First-principles data

Compound; Symmetry; Case; lab value; Method; Volume [Å³ per atom]
β-Zn₂V₂O₇; -; at 6 GPa; Zn2V2O7 (C2/m) at ambient pressure: volume 12.71 Å³/atom (diffraction); CHGNet 0.3.0+D3(BJ) (machine-learned potential); 11.7
GaAlS3; C2/m; -; -; GGA-PBE; 19.4
MoSeTe; P-6m2; -1% biaxial strain in the (0001) plane; -; PBE+D3(BJ); 21.5
LaTiRu₂O₆; R3, no. 146; -; -; MACE-MPA-0 (machine-learned potential); 12.1
Sr₂TiNbO₆; P4/mmm, no. 123; -; -; SevenNet-l3i5 (machine-learned potential); 13.0
YInB₂N₄; R3m, no. 160; -; -; PET-OMAD-S+D3(BJ) (machine-learned potential); 10.6
2H-SiC; P63mc; started as wurtzite; volume 10.34 Å³/atom (diffraction); LDA; 10.1
Ge₅Si; P3m1, no. 156; +1.5% biaxial strain in the (11-20) plane; -; MACE-MPA-0 (machine-learned potential); 23.3
In₆PAs₅; P3m1, no. 156; -; -; LDA; 27.2
NbMoS4; Cm; -; -; r2SCAN+rVV10; 18.7
K₂CdZnP₂; P6̄m2, no. 187; -; -; PET-MAD-S 1.6 (machine-learned potential); 26.0
Zr₂TlC MAX phase; -; -3% biaxial strain in the (11-20) plane; -; PET-OMAD-S (machine-learned potential); 17.3
Mg₂SnSiN₄; I4̄, no. 82; -; -; GGA-PBEsol; 12.2
In₄As₃Sb; Amm2, no. 38; -1.5% biaxial strain in the (001) plane; -; PBEsol+D3; 29.3
Ni₃Sn₄; C2/m, no. 12; -0.5% uniaxial strain along [010]; unstrained Ni3Sn4 (C2/m): volume 17.86 Å³/atom (diffraction); GGA-PBE; 18.3
Pt₃In₂; P6₃/mmc, no. 194; -1.5% uniaxial strain along [0001]; -; LAK; 19.8